First-principles data

[mBEEF] MgCd2InPd6Si2 (space group R3m): E_f = -0.56 eV per atom
[optB88-vdW] Zr6NiGa2 (space group P-62m), at 2 GPa: density of states N(E) averaged over approximately EF ± 0.2 eV = 1.122 states/eV per atom
[HSE06+D3] BiHBr2 (space group P63/mmc): min. optical phonon freq. at Γ (imag. as negative) = -98.15 cm-1
[PET-OMAD-S (machine-learned potential)] ordered Sn0.25Si0.75O2 (space group Cmmm): bulk modulus B0 = 257 GPa
[DD-RSH-CAM] PNO (space group P32): calculated minimum direct band gap = 9.247 eV
[PBEsol] NaLiIn2Te4 (space group I-4): bulk modulus B0 = 24 GPa
[r2SCAN+D3(BJ)] AlGaO2Cl2 (space group Pmm2): calculated minimum direct band gap = 5.248 eV
[DD-RSH-CAM] Pb3GeO4 (space group I4mm): calculated band gap = 2.42 eV
[HSE06] MgSc2CAs (space group P4/mmm): density of states N(E) averaged over approximately EF ± 0.2 eV = 0.318 states/eV per atom, G_VRH = 80.41 GPa, polycrystalline Young's modulus (Hill) = 191.8 GPa, elastic constant C11 = 234.5 GPa, elastic constant C12 = 46.63 GPa, elastic constant C13 = 41.09 GPa
[SevenNet-0 (machine-learned potential)] Ru (space group Cmcm): mean atomic volume = 14.0 Å³/atom [experiment: Ru (P63/mmc): volume 13.55 Å³/atom (diffraction)]
[r²SCAN] KNaAsH (space group P3m1): reciprocal of the direction-averaged inverse hole effective mass = 0.929 m_e
[r²SCAN] Sc3AlN4 (space group I4/mmm), at 10 GPa: min. optical phonon freq. at Γ (imag. as negative) = 112.3 cm-1